The (100) surface of Fr2MgF4 [I4/mmm] (6.3 Å film) was studied in GGA-PBEsol, where its calculated smallest valence-to-conduction band gap at the same k-point equals 4.108 eV.
The point defect Si_Al (13-fold site) in Rh₂CuAl₈ [#12] (1 in 24) was studied in DFT-LDA, where its density of states N(E) averaged over approximately E_F ± 0.4 eV equals 0.276 states/eV per atom.
Within BEEF-vdW, PtNi₃(112̄0) [#166] (5.2 Å film) is found to have a work function Φ of 4.96 eV.
Within DFT-LDA, Ga2Al5SiP2Sb6 [P1] (far pair) (remark: doubtful: it includes the strain energy of another functional's geometry) is found to have a pair interaction energy E_int (negative values indicate attraction) of -0.086 eV.
Within SevenNet-l3i5 (machine-learned potential), the point defect V_Sn (q = 0) in Sr₃PdSn₃Bi₂ [#157] (27-atom cell, from the pure elements) is found to have a formation energy E_f of 0.68 eV.
Co₂Fe₂PdPtNi₂ [#10] was studied in r²SCAN, where its average volume per atom equals 12.4 Å³ per atom.
Within HSEsol, Co₈MnAl₃Ga₄ [#221] is found to have a calculated energy band gap of 0.00 eV.
Within AM05, the point defect Pb_Ti in anti-CdI2-type dititanium oxide (1 in 18) (remark: doubtful: it includes the strain energy of another functional's geometry) is found to have a ΔE_sub of 3.41 eV.
Within r²SCAN, a 2D sheet of vanadium diselenide [#194] (1 layer) is found to have a work function Φ of 5.28 eV. In experiments on VSe2 (P-3m1), the work function is 5 eV (film, 1 layer, 300 K, synchrotron photoemission).
MgBi2F12 [P-1] was studied in rVV10, where its average volume per atom equals 13.9 Å³ per atom.
Within v2-sregTM, the (110) surface of La2InGa [Fm-3m] (10.8 Å film) is found to have a work function Φ of 2.93 eV.
Within r²SCAN, the point defect V_Mg (q = 0) (10-fold site) in Ba₂Mg₁₇ [#166] (38-atom cell) is found to have an average outward breathing displacement of the defect's nearest neighbours of -0.045 Å and a largest host-atom relaxation distance of 0.079 Å.
Sr₂Pb₂S₂TeSe [#6] was studied in HSE, where its calculated energy band gap equals 2.27 eV.
The (10-10) surface of Mg4Rh2PtAu [R-3m] (6.4 Å film) was studied in r²SCAN, where its density of states N(E) averaged over approximately E_F ± 0.2 eV equals 0.395 states/eV per atom.
The point defect Bi_Te (next to 1 Cd and 3 Zn) in CdZn₂Te₃ [#36] (1 in 18) was studied in DD-RSH-CAM, where its calculated max. energy gap near E_F equals 1.282 eV and its largest local magnetic moment (spin contribution) equals 0.248 μB.
BaMnPF(100) [#129] (5.9 Å film) was studied in GGA-PBEsol (remark: doubtful), where its work function Φ equals 2.63 eV.
CsRbAu2 [Amm2] was studied in r²SCAN (remark: doubtful), where its m_e* equals 0.25 m_0.
The point defect Ir_Ta in α-tantalum hemicarbide [#164] (1 in 18) was studied in MS-B86bl, where its density of states N(E) averaged over approximately E_F ± 0.4 eV equals 0.318 states/eV per atom.
Ba₆SeS₄ [#12] was studied in PET-OMAD-S (machine-learned potential), where its ΔH_f equals -1.86 eV atom⁻¹.
Within BEEF-vdW, the point defect Ga_Ta (site 1 of 3) in 4Ha-tantalum diselenide (6.25% Ga) is found to have a density of states N(E) averaged over approximately E_F ± 0.4 eV of 0.639 states/eV per atom.
Within optB86b-vdW, the point defect W_Mo in zirconium molybdate [#12] (1 in 8) (remark: doubtful: it includes the strain energy of another functional's geometry) is found to have a ΔE_sub of -0.19 eV.
CaMg₅Cu₂(010) [#71] (8.2 Å film) was studied in r2SCAN+rVV10 (remark: doubtful), where its density of states N(E) averaged over approximately E_F ± 0.2 eV equals 0.535 states/eV per atom.
A 2D sheet of SnGeSb₄Te₈ [#12] (2 layers) was studied in HSE06@PBE, where its ionization potential (IP) equals 4.72 eV.
Co₂NiAgAl₄(100) [#65] (15.1 Å film) was studied in DFT-LDA (remark: doubtful: it includes the strain energy of another functional's geometry), where its surface formation energy equals 2.12 J/m^2.